DFT results

| compound | system | functional | e-ph coupling constant | mean free path l_e of conduction electrons at 300 K [nm] | experiment |
|---|---|---|---|---|---|
| rock-salt ScS | +2.25% uniaxial strain along [110], other dimensions held | PBEsol | 0.932 | 2.593 | unstrained ScS (rocksalt, Fm-3m): electron–phonon coupling constant = 0.61 (ceramic, by McMillan's formula, specific heat with McMillan formula) |
| Pt | at 3 GPa | PBEsol | 0.528 | 6.096 | Pt (Fm-3m) at ambient pressure: electron–phonon coupling constant = 0.6 (empirical, from tunnelling, Tc and specific heat) |